Calculated properties

Ti2HfN3 (P-3m1) was studied in r2SCAN, where its energy of formation equals -1.90 eV per atom.
RuTa2 (I4/mmm) (face: (0 0 1)) was studied in r2SCAN, where its surface energy of the lowest termination of (001) equals 2.41 J/m².
WMnMg2O6 (R3) was studied in r2SCAN+U, quasi-harmonic to first order, where its mean linear thermal expansion at 300 K by r2SCAN+U equals 10.0 10⁻⁶/K, its mean linear thermal expansion from 300 to 1000 K by r2SCAN+U equals 11.7 10⁻⁶/K, its mean Grüneisen parameter at 300 K by r2SCAN+U equals 1.50 and its thermal pressure coefficient at 300 K by r2SCAN+U equals 4.27 MPa/K.
FeV2Si(111) surface (Ama2) was studied in r2SCAN, where its surface energy equals 2.60 J/m².
Rh2Mg3Li(111) surface (Fd-3m) was studied in r2SCAN, where its work function equals 3.11 eV.
Within r2SCAN, ordered MgGe0.5Si0.5P2 (I-4) is found to have a shear modulus of 36 GPa and a Young's modulus of 94 GPa.
Within r2SCAN+rVV10, orthorhombic CdCu2GeS4(010) surface is found to have a semilocal ionisation energy of 5.21 eV and a semilocal electron affinity of 4.38 eV.
Within HSE06, CrIn24Si11S36 (P1) is found to have a theoretical least direct gap of 1.30 eV.
Sr3Ga3SbSi2O14 (P321) was studied in HSE06, where its volume equals 13.2 Å³ per atom.
Within band alignment in G0W0 (on r2SCAN's bands), ordered Cd0.2Zn0.8Se(1110) surface (I-4m2) is found to have an ionisation energy by G0W0 of 6.83 eV and an electron affinity by G0W0 at the most stable face of 4.40 eV.
Within r2SCAN, Co3Ta2Si(11-21) surface (P6_3/mmc) is found to have a surface energy of 2.88 J/m².
Within HSEsol, spinel In2ZnO4 (Fd-3m) is found to have a theoretical band gap of 3.01 eV.
Ba3SnP3 (P21/c) was studied in HSE06, where its theoretical least direct gap equals 1.39 eV and its theoretical band gap with spin-orbit coupling equals 1.38 eV.
Within DD-r2SCANH with spin-orbit coupling, ordered Ge0.125Si0.875 (P-43m) is found to have an excess of the least direct gap over the band gap by DD-r2SCANH of 0.00 eV.
Heusler InAg2Sc was studied in r2SCAN+rVV10, where its elongation of the equilibrium shape equals 1, its flatness of the equilibrium shape equals 1, its mean surface energy of the equilibrium shape equals 1.462 J/m², its formation energy of a 5 nm particle equals -0.137 eV per atom and its sphericity of the equilibrium shape equals 0.98.
Within r2SCAN, Cu5Pd4Sb (P-1) is found to have a bulk modulus of 160 GPa.
CaNb4O11 (P6322) was studied in a hybrid's calculation of manganese's light (HSE06 ΔSCF on r2SCAN+U's structure, scaled to measurement), where its energy of Mn²⁺'s emission equals 1.866 eV.
Within r2SCAN, TaHfB3(131) surface (Cmcm) (slab: large) is found to have an adsorption energy of OH by r2SCAN of -1.671 eV.
Within r2SCAN, Li3TaO4 (P2/c) (elements: metals) is found to have an energy of the cheapest swap of two unlike atoms of 1.68 eV.
Sn7SiO16 (R-3) was studied in r2SCANh, where its energy of formation equals -1.82 eV per atom.
The (0001) surface of YPt4In4 (P63/mmc) was studied in RPBE (remark: on (0001), nearest to Pt), where its barrier to splitting gaseous H2 in RPBE equals 0.76 eV and its transition-state energy for splitting H2 in RPBE equals 0.76 eV.
Within r2SCAN, V2O5P (I4_1/amd) is found to have a volume of 11.2 Å³ per atom.
Cu3Au-type Ni3Mn(221) surface was studied in r2SCAN, where its surface energy equals 2.42 J/m².
Within r2SCAN+U+rVV10, Li4Mn3Cl10 (C2/m) is found to have a density of 2.67 g/cm³ and an energy above competing phases of 6 meV/atom.
Within r2SCAN+U, VPtO4 (I4_1md) is found to have a volume of 10.4 Å³ per atom.
Within r2SCAN+rVV10, Hg8Cd23ReTe32 (P-42m) is found to have a volume of 34.5 Å³ per atom.
Within HSE06, ZrPbO4 (P2/c) is found to have a theoretical least direct gap of 3.43 eV and a theoretical band gap with spin-orbit coupling of 3.29 eV.
Within r2SCAN+rVV10, Nb4O5 (Cmmm) is found to have a volume of 12.2 Å³ per atom. Experiment gives Nb4O5 (P42/nmc) a volume of 11.83 Å³/atom (diffraction).
PtHf15C8N8 (P1) was studied in r2SCAN, where its net moment equals 0.00 μB per atom.
Within r2SCAN, Al24CuB7N32 (P1) is found to have a shear modulus of 122 GPa and a Young's modulus of 304 GPa.
Within HSE06, Y24La7SrO48 (P-1) (remark: the magnetic order is undecided) is found to have a net moment of 0.01 μB per atom.
The (001) surface of monoclinic AlNbO4 (C2/m) was studied in r2SCAN, where its surface energy equals 0.89 J/m².